r2SCAN meta-GGA predicts that Na2SnF4 (C2/c) has a cell volume per atom of 15 Å³ per atom.

r2SCAN meta-GGA gives Ti6AuGa (Pm-3) a cell volume per atom of 16 Å³ per atom.

r2SCAN meta-GGA gives AgPuF6 (P-31c) a cell volume per atom of 18 Å³ per atom.

r2SCAN+U predicts that CaMn2O4 (P21/m) has a cell volume per atom of 12 Å³ per atom. Experiment gives CaMn2O4 (Pbcm) a volume of 10.64 Å³/atom (2 K, diffraction).

r2SCAN+rVV10 predicts that RbMnUTe5 (Pmma) has a cell volume per atom of 32 Å³ per atom.

r2SCAN meta-GGA predicts that Ti3CNS (P-3m1) has a cell volume per atom of 11 Å³ per atom.

r2SCAN meta-GGA gives Cu6MnTaS8 (P-4m2) a cell volume per atom of 20 Å³ per atom.

r2SCAN meta-GGA predicts that LiAg3Te2 (C2/m) has a cell volume per atom of 25 Å³ per atom.

r2SCAN meta-GGA predicts that Sc2Co3Ge5 (Cmc21) has a cell volume per atom of 15 Å³ per atom.

r2SCAN meta-GGA gives MgPtSc2O6 (R-3) a cell volume per atom of 11 Å³ per atom.

r2SCAN meta-GGA gives Pt2MnSi (Cmcm) a cell volume per atom of 15 Å³ per atom.

r2SCAN meta-GGA predicts that Y3Ge4 (Cmcm) has a cell volume per atom of 22 Å³ per atom.

r2SCAN+rVV10 predicts that Hg3SbBr (R-3c) has a cell volume per atom of 32 Å³ per atom.

r2SCAN meta-GGA gives Ca4Pd2Au3 (P-3m1) a cell volume per atom of 22 Å³ per atom.

r2SCAN meta-GGA gives MoCo3Ni4 (I4/mmm) a cell volume per atom of 11 Å³ per atom.

r2SCAN meta-GGA gives Y2Ir5InB2 (P4/mbm) a cell volume per atom of 15 Å³ per atom.

r2SCAN meta-GGA predicts that Ir2TiGe (I4/mmm) has a cell volume per atom of 14 Å³ per atom.

r2SCAN meta-GGA gives CaLaPtAu (F-43m) a cell volume per atom of 24 Å³ per atom.

r2SCAN meta-GGA predicts that BaZn11Al (C2/m) has a cell volume per atom of 17 Å³ per atom.

r2SCAN meta-GGA predicts that Zr2MnFe (P4/mmm) has a cell volume per atom of 18 Å³ per atom.

r2SCAN meta-GGA predicts that Eu2As2O7 (P1) has a cell volume per atom of 14 Å³ per atom.

r2SCAN meta-GGA gives Zr2Rh5Sn (Pbam) a cell volume per atom of 16 Å³ per atom.

r2SCAN+U predicts that Ba2ErCu3O6 (P4/mmm) has a cell volume per atom of 15 Å³ per atom.

r2SCAN meta-GGA predicts that Pd4AgSe (P21/m) has a cell volume per atom of 17 Å³ per atom.

r2SCAN+U predicts that Co3FeO8 (Cc) has a cell volume per atom of 10 Å³ per atom.

r2SCAN meta-GGA predicts that FeRu3Al4 (I4/mmm) has a cell volume per atom of 13 Å³ per atom.

r2SCAN+rVV10 gives TaNb3Se8 (Pm) a cell volume per atom of 22 Å³ per atom.

r2SCAN meta-GGA gives Na3Mg2TcO6 (C2/m) a cell volume per atom of 11 Å³ per atom.

r2SCAN meta-GGA gives Nb2AlSb3 (P-4m2) a cell volume per atom of 20 Å³ per atom.

r2SCAN meta-GGA predicts that NaCuThS3 (Cmcm) has a cell volume per atom of 23 Å³ per atom.

r2SCAN meta-GGA gives CaAg2ZnGa (Imm2) a cell volume per atom of 20 Å³ per atom.

r2SCAN meta-GGA gives Zr3Mn8Al (P3m1) a cell volume per atom of 16 Å³ per atom.